First-principles data

| compound | symmetry | functional | computed band gap [eV] | experiment |
|---|---|---|---|---|
| cubic Laves phase ZrMo2 | - | r2SCAN meta-GGA | 0.0 | band gap = 0 eV (Laves, a metal, no gap) |
| Tl2SnAs2S6 | P-3 | HSE06 hybrid DFT | 1.7 | band gap = 1.68 eV (powder, diffuse reflectance) |
| beta-zinc pyrovanadate | - | r2SCAN meta-GGA | 2.4 | - |
| Sr3B2N4 | Pm-3m, No. 221 | HSE06 hybrid DFT | 3.0 | - |